Simulation summary

crystal	space group	system	functional	remark	result	observed
NbOs	P4/mmm, No. 123	-	PBEsol	-	net magnetic moment μ 0.00 μ_B/atom	-
LaCuGe2(1 3 1) slab	Cmcm, No. 63	-	r²SCAN	-	E_surf 0.91 J m-2	-
TlPO4	Cmcm, No. 63	-	r2SCAN+rVV10	-	formation energy per atom -1.81 eV/atom	-
Hf2N2Se	Immm, No. 71	-	HSE06	-	theoretical electronic band gap 2.96 eV	-
TeSeO4	P2_1, No. 4	-	r2SCAN+rVV10	-	volume 14.1 Å³ per atom	TeSeO4 (P1): volume = 15.14 Å³/atom (diffraction)
Zr13Ni3Cu17Al	P1	-	r²SCAN	-	spin polarization P of the electric current (P < 0 for minority spin) 0.0 %; smallest principal value of the plasma frequency tensor 1.22 eV; largest plasma energy ħω_p along any direction 1.62 eV; ρ × λ 34.3 10⁻¹⁶ Ω m²; ρ × λ (best axis) 27.9 10⁻¹⁶ Ω m²; resistivity–mean free path product along the least favorable axis 43.9 10⁻¹⁶ Ω m²	-
LiCaScN2	P3m1	-	r2SCAN+rVV10	-	static k value 13.8	-
SrGaSi	P-6m2, No. 187	-	r2SCAN+rVV10	-	spectral width of the hyperbolic region 0.16 eV; C*ab 11; CIELAB lightness 67; a* -6; CIELAB b* -10; lowest plasma energy Ep over electric-field directions 3.05 eV	-
Zn2GeSiAs4	C2, No. 5	-	r2SCAN+rVV10	-	me* 0.15 m_0	-
BaCu2In3	P6/mmm, No. 191	-	phonons alone in PBEsol, at 300 K	-	300 K mean free path of conduction electrons 8.9 nm	-
B4N4Te3	P2, No. 3	-	r²SCAN	-	theoretical Kane energy EP of the lowest direct interband transition 1.49 eV; theoretical absorption onset relative to the band gap 0.21 eV	-
Pt3HgTl2	P6/mmm, No. 191	-	r2SCAN+rVV10	-	formation energy per atom -0.12 eV/atom	-
Mn3Ge2Te5	P-3m1, No. 164	-	r2SCAN+rVV10	-	net magnetic moment μ 0.00 μ_B/atom	-
RbYO2	P6_3/mmc, No. 194	-	HSE06	-	theoretical electronic band gap 5.41 eV	-
LiScZnP2	P3m1, No. 156	-	r²SCAN	without LO-TO splitting	top zone-centre optical mode 443 1/cm	-
ZnWO4	P2/c, No. 13	-	DD-r2SCANH with spin-orbit coupling	-	DD-r²SCANH direct–fundamental gap difference Eg,dir − Eg 0.04 eV	-
α-cristobalite GeO2	P41212	temperature: 300	r²SCAN	-	phonon mean free path at 50% cumulative lattice thermal conductivity at 300 K (BTE, r2SCAN) 17.1 nm	-
Cs3VO4	Imm2, No. 44	-	at 0 K, r2SCAN+rVV10	-	largest clamped electro-optic coefficient 1.71 pm/V; maximum clamped electro-optic figure of merit n³r 9.1 pm/V; maximum clamped n³r/ε (ε along the applied field) 0.98 pm/V	-
Tl3FeF6	Fm-3m, No. 225	-	r2SCAN+U	-	volume 18.6 Å³ per atom	-
V3Mo3P2	I222	-	r²SCAN	-	Fermi velocity (RMS average) 2.08 10⁵ m/s	-
Ag2VO2(AsO4)	P-1, No. 2	-	r2SCAN+rVV10	-	formation energy per atom -1.45 eV/atom	-
YIrP	Pnma	-	r²SCAN	-	net magnetic moment μ 0.00 μ_B/atom	-
Rb2NaTlBr6	Fm-3m, No. 225	-	r2SCAN+rVV10	-	net magnetic moment μ 0.00 μ_B/atom	-
Li2MoRuAl4	Cmmm	-	r²SCAN	-	formation energy per atom -0.27 eV/atom	-
NbSbS2	P63/mmc	-	r²SCAN	-	spectral width of the hyperbolic region 0.78 eV; C*ab 4; CIELAB lightness 75; a* 3; CIELAB b* 2; lowest plasma energy Ep over electric-field directions 1.10 eV	-
IrAs3	Im-3, No. 204	-	HSE06	-	theoretical electronic band gap 0.76 eV	-
KAgSc2O4	P-3m1, No. 164	-	r2SCAN+rVV10	-	net magnetic moment μ 0.00 μ_B/atom	-
Sc2BeB2C	P-6m2, No. 187	-	r²SCAN	-	mass density 3.63 g/cm^3; E_hull (compound itself excluded from the hull) 5 meV per atom; cohesive energy (E_coh) 6.03 eV/atom; density of states at the Fermi level 0.32 per eV per atom	-
Na2SnF6	P42/mnm	-	r2SCAN+rVV10	-	theoretical minimum direct energy gap 6.19 eV	-
InSbO4	I41md	temperature: 300, bands: hse06, carriers: holes, doping: 19	strained cells' stresses (r2SCAN)	-	longitudinal modulus used as AMSET input 287 GPa	-
PbLa2S4	I-42d	-	r2SCAN+rVV10	-	mass density 6.04 g/cm^3; E_hull (compound itself excluded from the hull) 4 meV per atom; cohesive energy (E_coh) 5.41 eV/atom	-
MgSn4Te5	P3m1	-	r²SCAN	-	formation energy per atom -0.40 eV/atom	-